First-principles data

## WCrP4 [Cm]
r²SCAN results
calculated Eg: 0.00 eV

## Ni2CoFe [#8]
MEAM (force field) results
bulk elastic modulus: 195 GPa

## AlC2 [#191], on the lattice of AlB2
GGA-PBE results
mean distance to the closest neighbouring atom: 1.955 Å
average nearest-neighbor distance at the 3-coordinate C site: 1.737 Å

## galena (lead sulfide), at 1.5 GPa
GGA-PBE results
V/N: 26.3 A^3/atom
experimental value: PbS (Fm-3m) at ambient pressure: volume 25.86 Å³/atom (120 K, diffraction)

## Cu4LaLiGe4 [#99]
GGA-PBEsol results
formation energy: -0.29 eV per atom

## Ir2RhMo [#156]
GGA-PBEsol results
V/N: 14.2 A^3/atom

## AlB3As4 [#44]
PBE+D3(BJ) results
remark: without LO-TO splitting
highest phonon wavenumber at q = 0 (without LO–TO splitting): 890 cm⁻¹

## ZrHf2C3 [#139]
optB86b-vdW results
formation energy: -1.05 eV per atom

## TaLi2AsO6 [#83]
PET-OMat-S (machine-learned potential) results
bulk elastic modulus: 162 GPa

## Te [Pm-3m], +1.5% biaxial strain in the (110) plane, other dimensions held
MS2 results
calculated Eg: 0.00 eV
experimental value: unstrained Te (helical chains): band gap 0.33 eV

## ScFe5 [P6/mmm]
LDA results
average DOS within approximately ±0.2 eV of the Fermi level: 1.028 states/eV per atom
electron spin polarization in an energy window around EF: -1.33 %
maximum atom-resolved spin moment: 1.860 Bohr magnetons

## lanthanum zirconate [#227], -1% uniaxial strain along [111]
GGA-PBEsol results
strain energy: 1.125 meV per atom
axial stress under uniaxial loading (tensile positive): -2.379 GPa

## Mg2Ge2N3Cl3 [#146], +2.4% biaxial strain in the (10-10) plane
GGA-PBEsol results
remark: doubtful
hole effective mass (harmonic mean over directions): 0.835 m₀

## Sn2PbAu2Li [#160]
GGA-PBEsol results
V/N: 23.6 A^3/atom

## zinc-blende beryllium oxide
GW (G₀W₀@PBE) results
calculated Eg: 9.36 eV
experimental value: BeO (wurtzite, P63mc): band gap 10.6 eV

## GeSi3 [Pmn21], +1.5% biaxial strain in the (001) plane, other dimensions held
LDA results
remark: without LO-TO splitting
highest phonon wavenumber at q = 0 (without LO–TO splitting): 488 cm⁻¹
experimental value: Si0.75Ge0.25 (diamond-type random alloy, Fd-3m): highest zone-centre phonon 502 cm⁻¹ (film, 300 K, Raman scattering)